First-principles data

Formula	Symmetry	System	Functional	Remark	Computed electronic band gap [eV]	observed
ordered GaSe0.5S0.5	No. 156	-1.5% biaxial strain in the (0001) plane	HSE06@PBE	-	2.10	-
zirconium orthogermanate	No. 115	on the lattice of ZrNbO4	vdW-DF-cx	-	0.20	-
NaCl-type calcium monotelluride	-	-	HSE06@PBE	-	2.31	optical gap 4.1 eV
ScB5N6	Amm2	-	PBE+D3(BJ)	-	0.94	-
WMoSTe3	P3m1	+2% uniaxial strain along [1-100]	HSE06@PBE	-	0.72	-
ZrHf2S3Se3	-	two-dimensional (2D) nanosheet, +2% uniaxial strain along a shortest lattice vector	GLLB-SC	-	1.71	-
Ta2O5	I4/mmm	-	HSE06@PBE	-	3.46	Ta2O5 (phase not stated): band gap 3.9 eV
ZnCdMgS3	No. 156	+2.4% biaxial strain in the (0001) plane, other dimensions held	HSE06@PBE	-	2.45	-
SiTa	No. 194	-	revPBE	-	0.00	-
CoTiSi	No. 189	+1.5% uniaxial strain along [0001], other dimensions held	optB88-vdW	-	0.00	-
PbSi3C3Sn	No. 156	+1.5% uniaxial strain along [11-20]	rev-vdW-DF2	-	0.00	-
Zr2CoNaH11	No. 12	-	DFT (PBE)	doubtful	0.00	-
MgO	P42/mnm	-	DFT-LDA	-	3.53	MgO (phase not stated): band gap 7.8 eV (bulk value, approximate)
Ga3P2N	No. 9	-1.6% uniaxial strain along [010]	HSE06@PBE	-	1.79	-
In4Al2P5Sb	Pm	-	PBE+D3(BJ)	-	0.22	-
ordered Sn0.5Ge0.5Te	-	two-dimensional (2D) nanosheet	DFT (PBE)	-	0.91	-
ordered MoS1.5Se0.5	No. 25	-	DFT-LDA	-	0.70	MoS1.5Se0.5 (alloy, P63/mmc): optical gap 1.79 eV (1 layer, photoluminescence)
elpasolite Cs2LiLaCl6	Fm-3m	at 1.5 GPa	HSE03	-	6.08	-
ordered Cd0.4Zn0.6S0.6Se0.4	No. 160	on the lattice of Mg2Zn3S3Se2	r2SCAN meta-GGA	-	1.48	-
Pb2InNbO6	P4/mmm	-	r2SCAN meta-GGA	-	1.18	-
NbTaO5	No. 6	at 12 GPa	HSE06@PBE	-	4.71	-
NaSrSn2O6	Cmmm	on the lattice of NaSrNb2O6	DFT (PBE)	-	0.00	-
SnGe2Te3	No. 123	-	DFT (PBE)	-	0.00	-
MoZr3N4	No. 65	at 6 GPa	DFT (PBEsol)	-	0.00	-